GGA-PBEsol gives LiCu2 in P6/mmm a V/N of 12.2 Å^3/atom.
GGA-PBEsol predicts that In2Ga2SbBi3 in Pm (-1.2% biaxial strain in the (001) plane) has a V/N of 26.9 Å^3/atom.
r2SCAN meta-GGA predicts that ruthenium (+3% biaxial strain in the (10-10) plane) has a computed band gap of 0.00 eV. Measurements on unstrained Ru (hexagonal, P63/mmc) find a band gap of 0 eV (a metal, no gap).
rev-vdW-DF2 predicts that CdTiH3F3 in Pmmm (+2.4% uniaxial strain along [010]) has a net magnetic moment μ of 0.05 μB/atom.
PBE+D3(BJ) predicts that indium(III) telluride in Imm2 (+1% uniaxial strain along [001]) has a V/N of 35.6 Å^3/atom. When unstrained In2Te3 (F-43m) is measured, the volume is 35.18 Å³/atom (diffraction).
r2SCAN+rVV10 predicts that In2AlNAs2 in P3m1 (at 4.5 GPa) has a V/N of 20.5 Å^3/atom.
r2SCAN meta-GGA predicts that normal spinel magnesium orthostannate has a lowest Γ-point phonon frequency excluding acoustic modes (imaginary reported as negative) of 156.5 cm⁻¹.
PBE+D3(BJ) predicts that AlB3N4 in Pmm2 (at 1 GPa) has a longest center-to-vertex distance in the B coordination polyhedron of 1.578 Å and a relative volume variation of -3.193 %.
MACE-MPA-0 (machine-learned potential) gives TiW2NbC4 in Pmm2 (remark: without LO-TO splitting) an ω_max(Γ) of 609 cm⁻¹.
GGA-PBE gives Pt2Si3 in P63/mmc (+1% uniaxial strain along [1-100]) a V/N of 16.3 Å^3/atom.
GGA-PBEsol predicts that Pb2TiHfO6 in I4mm has a V/N of 13.1 Å^3/atom.
GGA-PBE predicts that YInAlN3 in P3m1 has a mass density of 6.231 g/cm3, an average distance from each atom to its closest neighbor of 2.257 Å, a length of lattice vector a of 3.265 Å, a unit cell dimension c of 7.873 Å and an average In-site bond length (6 nearest neighbors) of 2.352 Å.